Formula; Space group; Case; Method; Remark; Calculated lowest direct band-gap energy E_dir [eV]; measured
GeN4Si2; Pm, monoclinic; -1.6% biaxial strain in the (100) plane; r2SCAN; -; 4.115; -
KAgSnF6; F-43m; -; PBE+D3(BJ); -; 1.533; -
MgGeN2; P21/c; -2% biaxial strain in the (010) plane; PBEsol; -; 2.453; MgGeN2 (Pna21): band gap = 4.28 eV (film, optical transmittance)
BaTiO3; Amm2; -4.5% biaxial strain in the (010) plane, other dimensions held; PBE; -; 2.511; unstrained BaTiO3 (tetragonal, P4mm): smallest direct gap = 3.13 eV (single crystal, 298 K, from k^2 extrapolation, optical absorption edge)
GeSe2; -; 2D slab, +3.2% biaxial strain in its plane; PBE+D3; doubtful: the gap is so narrow that the bands may be crossed or inverted; 0.481; -
KNbO3; Pm-3m; -; HSE06@PBE; -; 4.058; -
Bi4SSeTe4; C2/m, monoclinic; at 6 GPa; HSE06; -; 0.165; -
GeSi2O6; C2; -; LAK; -; 5.638; -
wurtzite MgO; -; -; GW (G0W0 from LDA); -; 5.952; MgO (Fm-3m): band gap = 8.0 eV (probably optical gap)
BaO6PbTi2; I4mm, tetragonal; -; MS2; -; 2.414; -
AlGaO6W; P-421m, tetragonal; -; HSE06@PBE; -; 3.231; -
AlInO5Zn2; P63/mmc, hexagonal; -; HSE06@PBE; -; 3.454; -